DFT results

Compound; Space group; Case; Functional; Result; measured
anti-rutile Ti2N; -; -; derived from r2SCAN and from the RPA on formation and cohesion (on PBE's orbitals); RPA correction to the formation energy 0.15 eV atom⁻¹; -
orthorhombic BaBiO2F; Pmma; -; r2SCANh; calculated band gap 3.76 eV; -
monoclinic BiCdS2Br; C2/m; -; r2SCAN+rVV10; cell volume per atom 24.8 Å3/atom; volume 24.94 Å³/atom (293 K, diffraction)
Zr2NiSi2; C2/m; -; r2SCAN meta-GGA; "shear modulus 86 GPa; Young's modulus 221 GPa"; -
orthorhombic VFeB2; Pmc21; -; r2SCAN meta-GGA; "ρ 6.20 g/cm^3; decomposition energy ΔEd (compound minus competing phases) 75 meV/atom; cohesive energy 5.98 eV atom⁻¹; total density of states (TDOS) at EF 0.46 per eV per atom"; -
HgPt2Se3; P-3m1; -; HSE06+D3; cell volume per atom 20.1 Å3/atom; HgPt2Se3 (C2/m): volume 23.82 Å³/atom (diffraction)
Sc3PtAu3Al2; Amm2; no spin; r2SCAN meta-GGA; "shear modulus 38 GPa; Young's modulus 102 GPa"; -
CrRuF8; P-1; -; r2SCAN+U; "highest magnetic moment on any atom 1.73 Bohr magnetons; spontaneous magnetization 0.00 T; ferromagnetic stabilization energy relative to the lowest competing magnetic order -20 meV per magnetic atom"; -
monoclinic BiHgOBr2; C2/m; -; r2SCAN+rVV10; ΔEf -0.95 eV atom⁻¹; -
tetragonal Mg(HF2)2; P4/nbm; -; r2SCAN+rVV10; "ρ 2.86 g/cm^3; decomposition energy ΔEd (compound minus competing phases) 73 meV/atom; cohesive energy 3.98 eV atom⁻¹"; -
LaCuOTe; P4/nmm; -; r2SCAN meta-GGA; cell volume per atom 20.5 Å3/atom; -
tetragonal CaMgC; P4/nmm; -; r2SCAN meta-GGA; "ρ 2.71 g/cm^3; decomposition energy ΔEd (compound minus competing phases) 394 meV/atom; cohesive energy 3.61 eV atom⁻¹"; -